formula, symmetry, system, method, remark, maximum zone-center phonon frequency (no LO-TO splitting) [cm^-1], expt.
cerium monoxide (CeO), Fm-3m, -, SevenNet-0 (machine-learned potential), without LO-TO splitting, 249, -
hexagonal sodium antimonide, P63/mmc, (11-20) plane strained biaxially by +1.2%, SevenNet-l3i5 (machine-learned potential), without LO-TO splitting, 177, -
InGaS2, R3m, -, MACE-MPA-0+D3(BJ) (machine-learned potential), without LO-TO splitting, 322, -
2H-SiC, P63mc, -1% uniaxial strain along [0001], WC, without LO-TO splitting, 840, "unstrained SiC (3-layer polytype, F-43m): highest zone-centre phonon 795 cm⁻¹ (Raman)"
CuI2Li, Pmn21, -, DFT (PBEsol), without LO-TO splitting, 322, -
SiGe, R-3m, +2% biaxial strain in the (0001) plane, MS2, without LO-TO splitting, 482, "Si0.5Ge0.5 (diamond-type random alloy, Fd-3m): highest zone-centre phonon 490 cm⁻¹ (film, 300 K, Raman scattering)"
Cu3Au-type Pt3Sn, -, (110) plane strained biaxially by -2.25%, DFT (PBE), without LO-TO splitting, 175, -
AlAs2B, P-3m1, -, optB88-vdW, without LO-TO splitting, 250, -
RhPt2, P-3m1, -, DFT (PBE), without LO-TO splitting, 197, -
Au3PdSn, P3m1, -, PET-OMat-S (machine-learned potential), without LO-TO splitting, 151, -
CaCuF3, P2/m, -, DFT (PBE), without LO-TO splitting, 535, -
HfO6Pb2Ti, P4/mmm, -, SevenNet-l3i5 (machine-learned potential), without LO-TO splitting, 722, -
HfO8Sn3, P2, at the lattice parameters of HfTi3O8, DFT (PBE), without LO-TO splitting, 824, -
Mg3Se4Zn, P-6m2, -, DFT (PBEsol), without LO-TO splitting, 293, -
zinc-blende indium arsenide, -, (001) plane strained biaxially by +2%, DFT (PBE), without LO-TO splitting, 197, "unstrained InAs (zinc blende, F-43m): highest zone-centre phonon 218.7 cm⁻¹ (300 K, micro-Raman backscattering)"
AlBP2, R3m, -, DFT-LDA, without LO-TO splitting, 723, -
grattarolaite (Fe3O7P), R3m, -, r2SCAN meta-GGA, not the ground state; without LO-TO splitting, 1057, -
SiYb, Cmcm, "under uniaxial strain of +1.6% in the [100] direction, other dimensions fixed", DFT (PBEsol), without LO-TO splitting, 392, -
HZO (HfZrO4), P-4m2, under an applied pressure of 6 GPa, DFT (PBEsol), without LO-TO splitting, 677, -
CaF2-type nickel disilicide, -, +3% [001] uniaxial strain, DFT (PBEsol), without LO-TO splitting, 340, -
chalcopyrite AgInS2, I-42d, "-3% biaxial strain in the (110) plane, other dimensions held", r2SCAN meta-GGA, without LO-TO splitting, 345, -
copper aluminum oxide (CuAlO2), P4mm, -, MACE-MPA-0 (machine-learned potential), without LO-TO splitting, 718, "CuAlO2 (delafossite, R-3m): highest zone-centre phonon 767 cm⁻¹ (powder, Raman spectroscopy)"
HfO8TiZr2, I-42m, (110) plane strained biaxially by -1.5%, DFT (PBE), without LO-TO splitting, 727, -
O2PbSr, P4/mmm, -, DFT (PBEsol), without LO-TO splitting, 244, -